Computed values

HgZnSeTe (R3m, #160) by r2SCAN -> E_form -0.43 eV/atom
lead-tin yellow type I (Pb₂SnO₄) (P4₂/mbc, #135), +2.4% biaxial (100) strain at constant perpendicular cell length by PBE (remark: doubtful) -> strain energy 6.398 meV per atom
Ta3Nb2C5 (Cm) by PBEsol -> volume 11.3 Å^3/atom
TlCr3F10 (Fm-3m) by r2SCAN -> largest on-site spin moment 3.060 μ_B
Pb2HfTiO6 (P4/mmm) by PBEsol -> volume 13.0 Å^3/atom
ordered Sc₀.₅Al₀.₅N (P4/mmm, #123), +2.4% biaxial (100) strain at constant perpendicular cell length by PBEsol -> strain energy 19.17 meV per atom, average in-plane stress (σ_xx + σ_yy)/2 (tensile > 0) 12.47 GPa
YSc2Ga2N5 (R3m) by MACE-MPA-0 (machine-learned potential) -> volume 11.4 Å^3/atom
AlIn3O6 (R3) by SevenNet-0+D3(BJ) (machine-learned potential) -> VRH shear modulus G 66.16 GPa, E_Hill 175.2 GPa, C11 288.7 GPa, C12 147.5 GPa, C13 109.0 GPa, C33 212.6 GPa
RhTa₃O₈ (P2/m, #10) by vdW-DF2 (remark: doubtful: the average over energy may be far from the value at the Fermi level itself, and can even change the other way) -> average DOS within approximately ±0.4 eV of the Fermi level 0.397 states/eV per atom
InGaSeTe (P6̄m2, #187) by PBEsol+D3(BJ) (remark: doubtful) -> electron band mass 0.27 m0
TiMn₂B₆ (R3̄m, #166) by PBEsol -> E_form -0.55 eV/atom
Na₂PdC₂ (P3̄m1, #164) by r2SCAN -> calculated band gap 0.91 eV; vs expt.: smallest direct gap = 2.09 eV (powder, diffuse reflectance)
VMoSSe3 (P3m1) by rVV10 -> volume 20.5 Å^3/atom
3C-silicon carbide (F4̄3m, #216) by PET-OMat-S+D3(BJ) (machine-learned potential) -> total energy with respect to the P3m1 structure -4.93 meV per atom
CdSn₂Te₃ (P3̄m1, #164) by r2SCAN -> volume 30.9 Å^3/atom
W₃MoSe₂Te₆ (Pm, #6), -3% biaxial strain parallel to (001) by r2SCAN+D3(BJ) -> first-shell Te bond distance (max.) 2.778 angstrom, relative change in the (001) interplanar spacing 2.757 %